{"compound": "LiPdF4", "space_group": "I41md", "method": "DFT (r2SCAN)", "largest site-resolved magnetic moment [Bohr magnetons]": 0.56, "magnetization [T]": 0.00, "magnetic energy difference ΔE = E_other − E_FM (lowest-energy other order) [meV per magnetic atom]": -8}
{"compound": "NbO2F", "space_group": "P3121", "method": "DD-r2SCANH with spin-orbit coupling", "calculated energy band gap [eV]": 4.9, "experimental value": "NbO2F (alloy, Pm-3m): band gap 3.2 eV"}
{"compound": "Ca2CuO3", "space_group": "Immm", "method": "hybrid DFT (HSE06)", "net magnetization [Bohr magnetons per atom]": 0.0}
{"compound": "NaBeP", "space_group": "P63/mmc", "method": "DFT (r2SCAN)", "mean atomic volume [Å^3/atom]": 17}
{"compound": "Ag3AsI6", "space_group": "R3", "method": "DFT (r2SCAN)", "net magnetization [Bohr magnetons per atom]": 0.0}
{"compound": "CNI", "space_group": "R3m", "method": "rev-vdW-DF2", "mean atomic volume [Å^3/atom]": 25}
{"compound": "Rb4OI2", "space_group": "I4/mmm", "method": "r2SCAN+rVV10", "formation enthalpy [eV/atom]": -1.5}
{"compound": "LiOCN", "space_group": "I-4", "method": "DFT (r2SCAN)", "net magnetization [Bohr magnetons per atom]": 0.0}
{"compound": "Ca4Sb2Te", "space_group": "I-42d", "method": "r2SCAN+rVV10", "formation enthalpy [eV/atom]": -1.4}
{"compound": "Mn2VBr6", "space_group": "Pnnm", "method": "r2SCAN+U+rVV10", "mean atomic volume [Å^3/atom]": 26}
{"compound": "CoThI4Br2", "space_group": "C2", "method": "r2SCAN+U", "remark": "the magnetic order is undecided", "largest site-resolved magnetic moment [Bohr magnetons]": 2.66, "magnetization [T]": 0.00, "magnetic energy difference ΔE = E_other − E_FM (lowest-energy other order) [meV per magnetic atom]": 0.0}
{"compound": "BaInPbH", "space_group": "P3m1", "method": "DFT (r2SCAN)", "calculated energy band gap [eV]": 0.1}
{"compound": "SrMn2O4", "space_group": "P21/m", "method": "r2SCAN+U", "formation enthalpy [eV/atom]": -2.4}
{"compound": "EuMgPb", "space_group": "Pnma", "method": "DFT (r2SCAN)", "largest site-resolved magnetic moment [Bohr magnetons]": 6.92, "magnetization [T]": 0.94, "spin polarization ratio at the Fermi energy (absolute value) [%]": 86, "magnetic energy difference ΔE = E_other − E_FM (lowest-energy other order) [meV per magnetic atom]": 9}
{"compound": "Ca7Zr3Sb2O18", "space_group": "P21/c", "method": "DFT (r2SCAN)", "theoretical density [g/cm3]": 4.69, "E_hull (compound itself excluded from the hull) [meV atom⁻¹]": -13, "E_coh per atom [eV/atom]": 6.04}
{"compound": "TlAlTe2", "space_group": "I-4m2", "method": "r2SCAN+rVV10", "theoretical density [g/cm3]": 6.36, "E_hull (compound itself excluded from the hull) [meV atom⁻¹]": 77, "E_coh per atom [eV/atom]": 3.25}
{"compound": "orthorhombic NaMnO2", "method": "PBE+U", "theoretical density [g/cm3]": 4.02, "experimental value": "density 4.2 g/cm³ (β)"}
{"compound": "Na2C2", "space_group": "C2/m", "method": "mBJ", "calculated TB-mBJ direct–fundamental bandgap difference ΔE_g [eV]": 0.00}
{"compound": "BaSrZr2O6", "space_group": "Pmc21", "method": "hybrid DFT (HSE06)", "calculated energy band gap [eV]": 5.0}
{"compound": "Mg3MnS4", "space_group": "Cmmm", "method": "DFT (r2SCAN)", "largest site-resolved magnetic moment [Bohr magnetons]": 4.38, "magnetization [T]": 0.00, "magnetic energy difference ΔE = E_other − E_FM (lowest-energy other order) [meV per magnetic atom]": -17}
{"compound": "Cs3LaCl6", "space_group": "R-3c", "method": "hybrid DFT (HSE06)", "formation enthalpy [eV/atom]": -2.4}
{"compound": "Mn3Si2F6", "space_group": "R-3m", "method": "r2SCAN+U", "mean atomic volume [Å^3/atom]": 15}
{"compound": "Ag(NH3)Br", "space_group": "P21/m", "method": "r2SCAN+rVV10", "vacuum level difference across the freestanding monolayer [eV]": 0.00}
{"compound": "ThSe2", "space_group": "Pnma", "method": "r2SCAN+rVV10", "elastic shear modulus [GPa]": 33, "modulus of elasticity in tension [GPa]": 87}
{"compound": "HgH2", "space_group": "Cmc21", "method": "rev-vdW-DF2", "lattice energy [kJ/mol]": 29.1}
{"compound": "Mg3(BO3)(OH)3", "space_group": "P63/m", "method": "DFT (r2SCAN)", "formation enthalpy [eV/atom]": -2.3}
{"compound": "LiBaP", "space_group": "P63/mmc", "method": "DFT (PBE)", "formation enthalpy [eV/atom]": -1.0}
{"compound": "Ni4GaGe", "space_group": "Pmn21", "method": "DFT (r2SCAN)", "elastic shear modulus [GPa]": 69, "modulus of elasticity in tension [GPa]": 186}
{"compound": "Ti2RuRh", "space_group": "Fm-3m", "method": "DFT (r2SCAN)", "theoretical density [g/cm3]": 8.56, "E_coh per atom [eV/atom]": 6.07, "N(E_F) [per eV per atom]": 0.834}
{"compound": "CoTcO3", "space_group": "R3c", "method": "DFT (r2SCAN)", "largest site-resolved magnetic moment [Bohr magnetons]": 2.46, "magnetization [T]": 0.00, "magnetic energy difference ΔE = E_other − E_FM (lowest-energy other order) [meV per magnetic atom]": -166.6}
{"compound": "Li2CoSi3", "space_group": "R-3m", "method": "DFT (r2SCAN)", "mean atomic volume [Å^3/atom]": 13}
{"compound": "IrTe6Cl3", "space_group": "R-3c", "system": "gap: HSE06, wavelength: 589, thickness: 500", "method": "HSE06 (with PBE's spin-orbit coupling added)", "calculated offset of the smallest direct gap above the band gap in the presence of spin-orbit interaction [eV]": 0.22}